Computed values

- NaLaZr2O6 [Cm]: DFT (r2SCAN) theoretical lowest direct band-gap energy E_dir 4.319 eV
- PbSi5N8 [Pm]: DFT (PBE) (remark: doubtful) harmonic average of the effective mass of holes over crystal directions 1.950 m_0
- Pb2Si4C3Ge3 [P3m1]: rSCAN (remark: doubtful: it includes the strain energy of another functional's geometry) formation enthalpy 0.55 eV per atom
- ZrPtS4 [P2/m]: DFT (PBE) effective mass of electrons 0.45 m_0
- TaWO4 [Cmmm]: revTPSS (remark: doubtful) N(E) within ~0.2 eV of EF 0.421 states/eV per atom
- ordered In2S1.5Te1.5 [Cm], biaxial ε∥ = -1%, (100) plane: MACE-MPA-0+D3(BJ) (machine-learned potential) atomic volume 26.2 Å3/atom
- FeCoNi2 [Pmm2], uniaxial strain ∥ [001]: +1%: optB86b-vdW N(E) within ~0.2 eV of EF 1.042 states/eV per atom, avg. Fermi velocity vF 2.599 10⁵ m/s, spin polarization near the Fermi level -68.06 %, largest local magnetic moment (spin contribution) 2.583 Bohr magnetons, total energy per atom referenced to zero strain 0.750 meV atom⁻¹, uniaxial stress (+ tensile, − compressive) 2.146 GPa
- B2 CoAl, uniaxial strain ∥ [111]: +1.5%: DFT (PBE) N(E) within ~0.2 eV of EF 0.423 states/eV per atom, avg. Fermi velocity vF 3.132 10⁵ m/s, total energy per atom referenced to zero strain 2.725 meV atom⁻¹, uniaxial stress (+ tensile, − compressive) 4.712 GPa
- CeTi [R-3m]: DFT (LDA) (remark: doubtful: it includes the strain energy of another functional's geometry) formation enthalpy 0.27 eV per atom
- InI [Cmcm]: DFT (PBE) atomic volume 38.8 Å3/atom; vs observed: volume 37.20 Å³/atom (diffraction)
- Ga2TeSe [P-6m2]: PET-OMat-S+D3(BJ) (machine-learned potential) VRH shear modulus G 16.83 GPa, Young's modulus (Voigt–Reuss–Hill average) 42.25 GPa, C11 77.53 GPa, C12 22.41 GPa, C13 10.99 GPa, C33 36.67 GPa
- InSb: revTPSS (remark: without LO-TO splitting) highest phonon wavenumber at q = 0 (without LO–TO splitting) 171 1/cm; vs observed: highest zone-centre phonon 180 cm⁻¹ (zinc blende, Raman spectroscopy)